{"formula": "(0 0 1)-oriented B1 zinc oxide surface", "case": "10.7 Å film", "xc": "MACE-MPA-0 (machine-learned potential)", "E_surf [J m⁻²]": 0.67}
{"formula": "VSeO4", "sg": "P21/c", "case": "Cl substituting for O (next to 1 Se and 1 V), 6.25% Cl", "xc": "PBEsol", "total magnetization of the cell [Bohr magnetons]": 5, "maximum spin magnetic moment on a single atom [Bohr magnetons]": 0.932}
{"formula": "Hf4Se3S5", "sg": "Cm", "case": "sheet, 2 layers", "xc": "LDA", "E_vac − E_VBM [eV]": 6.07}
{"formula": "Si2GeN4", "sg": "P21/m", "case": "neutral Ge vacancy, 28-atom cell", "xc": "r2SCAN", "remark": "doubtful", "maximum spin magnetic moment on a single atom [Bohr magnetons]": 0.641}
{"formula": "Al6PAs3Sb2", "sg": "P1", "case": "Sn incorporated on the As sublattice (site 3 of 3), 1 in 6", "xc": "LDA", "remark": "doubtful: it includes the strain energy of another functional's geometry", "substitution energy E_sub [eV]": 1.95}
{"formula": "(1 0 0)-oriented YMnSi surface", "sg": "P4/nmm", "case": "7.7 Å film", "xc": "PBEsol", "net magnetization [μB/atom]": 0.59}
{"formula": "GeSb2Se4", "sg": "R3m", "case": "ultrathin sheet, 1 layer", "xc": "rev-vdW-DF2", "remark": "doubtful", "E_vac − E_VBM [eV]": 5.03}
{"formula": "Mg6Zn6S5ClSe6", "sg": "Cm", "case": "far pair", "xc": "PBE", "remark": "doubtful", "pair binding energy (negative = bound) [eV]": 0.103}
{"formula": "MgCd2ZnS4", "sg": "P3m1", "xc": "PBEsol", "calculated bandgap energy [eV]": 1.45}
{"formula": "Pt5InP", "sg": "P4/mmm", "xc": "PBE", "unit-cell edge length a [Å]": 3.995, "c-axis lattice parameter [Å]": 7.077, "measured": "a = 3.947, c = 6.974 Å (tetragonal 1-5-1 layered structure, 300 K, synchrotron powder XRD)"}
{"formula": "InAlN2", "sg": "P3m1", "xc": "PBEsol", "unit-cell edge length a [Å]": 3.304, "c-axis lattice parameter [Å]": 5.442, "mass density [g/cm^3]": 5.481, "avg. NN distance r_NN [Å]": 1.953, "shortest interatomic distance d_min [Å]": 1.867}
{"formula": "Th2SiGe", "sg": "Pmc21", "xc": "r2SCAN", "unit-cell edge length a [Å]": 4.275, "lattice parameter b [Å]": 5.944, "c-axis lattice parameter [Å]": 7.917, "mass density [g/cm^3]": 9.323, "avg. NN distance r_NN [Å]": 2.938, "shortest interatomic distance d_min [Å]": 2.815}
{"formula": "Cr3B4", "sg": "Immm", "xc": "PBE", "average volume per atom [A^3/atom]": 8.0, "measured": "volume 8.20 Å³/atom (diffraction)"}
{"formula": "Al2AsSb", "sg": "R3m", "case": "P incorporated on the Sb sublattice, 1 in 7", "xc": "PET-OMAD-S (machine-learned potential)", "substitution energy E_sub [eV]": -0.99}
{"formula": "ZnIn2", "sg": "I4/mcm", "xc": "revPBE", "density of electronic states g(E) within roughly 0.4 eV on either side of the Fermi level [states/eV per atom]": 0.436}
{"formula": "CuPt-ordered Ga2PAs", "case": "neutral As self-interstitial, 28-atom cell", "xc": "PBE", "total magnetization of the cell [Bohr magnetons]": 1, "maximum spin magnetic moment on a single atom [Bohr magnetons]": 0.204}
{"formula": "TiAlO3", "sg": "R-3", "xc": "PBE", "density of electronic states g(E) within roughly 0.2 eV on either side of the Fermi level [states/eV per atom]": 0.404, "spin polarisation in the vicinity of the Fermi level [%]": 99.70, "maximum spin magnetic moment on a single atom [Bohr magnetons]": 0.651}
{"formula": "rhombohedral tungsten disulfide", "case": "ultrathin sheet, 4 layers", "xc": "PBE", "remark": "doubtful", "E_vac − E_CBM [eV]": 3.73}
{"formula": "Zn5S3Se2", "sg": "C2", "case": "(100) surface, 17.3 Å film", "xc": "HSEsol", "calculated bandgap energy [eV]": 2.27}
{"formula": "CuPt-ordered InGaSb2", "sg": "R3m", "case": "(11-20) surface, 6.8 Å film", "xc": "PBE", "avg. NN distance r_NN [Å]": 2.734, "z_max − z_min of the slab's atomic positions [Å]": 5.239, "shortest interatomic distance d_min [Å]": 2.672}
{"formula": "PbGeBi2Te5", "sg": "P1", "xc": "PET-OMAD-S (machine-learned potential)", "ΔH_f [eV per atom]": -0.17}
{"formula": "AgBiPCl", "case": "S incorporated on the P sublattice in a sheet, under +1% of biaxial strain in its plane, 25% S", "xc": "HSE06", "calculated largest E_g near the Fermi energy [eV]": 0.252, "calculated energy separation between the highest filled and lowest empty states [eV]": 0.123}
{"formula": "TiNbRu4Al2", "sg": "R-3m", "case": "Sn incorporated on the Nb sublattice, 1 in 4", "xc": "PBE", "density of electronic states g(E) within roughly 0.4 eV on either side of the Fermi level [states/eV per atom]": 0.490}
{"formula": "PdTeSe", "sg": "C2/m", "case": "(001) surface, 5.8 Å film", "xc": "LDA", "workfunction [eV]": 5.04}